- In2Ga2S3Te (Cm), sheet, 2 layers: LDA (remark: doubtful) CBM depth below vacuum 4.7 eV
- 2H-WSSe (P63mc), two-dimensional crystal, 2 ML: HSE06@PBE (remark: doubtful) CBM depth below vacuum 3.0 eV
- rhombohedral Cs3RbBr2I2 (10-10) (R-3m), d_slab = 4.5 Å: PBEsol CBM depth below vacuum 2.5 eV
- rhombohedral InAlN2 (11-20) (R3m), d_slab = 8.3 Å: r2SCAN CBM depth below vacuum 4.1 eV
- rhombohedral In2PAs (11-20) (R3m), d_slab = 8.6 Å: r²SCAN+D3(BJ) CBM depth below vacuum 4.0 eV
- Th2S3-type Ti2O3 (Pnma), (001) surface, 16.4 Å film: AM05 CBM depth below vacuum 3.1 eV
- monoclinic BaSnS2 (010) (P21/c), d_slab = 12.5 Å: PBE CBM depth below vacuum 2.1 eV
- zincite (zinc monoxide), (10-10) face, d_slab = 8.5 Å: PBE+D3(BJ) CBM depth below vacuum 4.8 eV; vs experiment: electron affinity = 4.6 eV ((10-10) face)